Calculations on K3FeO4 (Pnma) with r2SCAN+U yield a mean atomic volume of 16.8 Å^3/atom. Experimentally, it has a volume of 17.15 Å³/atom (diffraction).

With DFT (r2SCAN), we obtain for Al₆ZnTi₃ (Cmmm) (spin-restricted) a mean atomic volume of 15.4 Å^3/atom.

With r2SCAN+rVV10, we obtain for Pd3S4Cl2 (C2/m) a mean atomic volume of 20.2 Å^3/atom.

With r2SCAN+rVV10, we obtain for Cr2O3 (R-3c) a mean atomic volume of 9.6 Å^3/atom. Measurements on Cr2O3 (R-3c) find a volume of 9.66 Å³/atom (diffraction).

Calculations on ZnNi₂Fe (I4/mmm) with DFT (r2SCAN) yield a mean atomic volume of 11.4 Å^3/atom.

With DFT (r2SCAN), we obtain for WBaRa₂O₆ (R3̄) a mean atomic volume of 17.5 Å^3/atom.

Calculations on TlKF₄ (P3₁21) with hybrid DFT (HSE06) yield a mean atomic volume of 17.2 Å^3/atom.

With r2SCAN+rVV10, we obtain for RhSCl (P3m1) a mean atomic volume of 19.1 Å^3/atom.

With r2SCAN+U, we obtain for Co₂Li₂O₅ (P1̄) a mean atomic volume of 8.8 Å^3/atom.

With DFT (r2SCAN), we obtain for TcP₄ (Pbca) a mean atomic volume of 15.7 Å^3/atom.

With DFT (r2SCAN), we obtain for CuIrMo₂Ti₄ (P4/mmm) a mean atomic volume of 15.0 Å^3/atom.

Calculations on NbTa₂TiS₂ (P4mm) with r2SCAN+rVV10 yield a mean atomic volume of 16.8 Å^3/atom.

Calculations on SrLaO2Cl (Cmcm) with r2SCAN+D3 yield a mean atomic volume of 21.3 Å^3/atom.

With r2SCAN+rVV10, we obtain for TlI (I4₁md) a mean atomic volume of 41.5 Å^3/atom. Measurements on TlI (Pm-3m) find a volume of 36.99 Å³/atom (diffraction).

With DFT (r2SCAN), we obtain for Pt₂MnK₂ (Ibam) a mean atomic volume of 29.5 Å^3/atom.

With r2SCAN+rVV10, we obtain for MgGd₂Sb₄ (P4̄m2) a mean atomic volume of 28.3 Å^3/atom.

With r2SCAN+rVV10, we obtain for Cu₂BaSiSe₄ (I222) a mean atomic volume of 24.8 Å^3/atom.

With r2SCAN+rVV10, we obtain for Rb₂TeSe₄ (Cmcm) a mean atomic volume of 31.8 Å^3/atom.

Calculations on NaMnTiF6 (P-31c) with DFT (r2SCAN) yield a mean atomic volume of 13.4 Å^3/atom.

With PBE0, we obtain for CdLuNaF₆ (P3) a mean atomic volume of 11.9 Å^3/atom.

With DFT-PBE, we obtain for Lu2O3 (R-3c) (no spin) a mean atomic volume of 13.9 Å^3/atom. In the lab, Lu2O3 (I213) shows a volume of 14.02 Å³/atom (diffraction).

With DFT (r2SCAN), we obtain for GdIrPb (P-62m) a mean atomic volume of 22.3 Å^3/atom.

With DFT-PBE, we obtain for BC₂N (R3m) a mean atomic volume of 5.9 Å^3/atom.

With DFT (r2SCAN), we obtain for Zn₂La (Imma) a mean atomic volume of 22.1 Å^3/atom. Experiment gives it a volume of 23.00 Å³/atom (diffraction).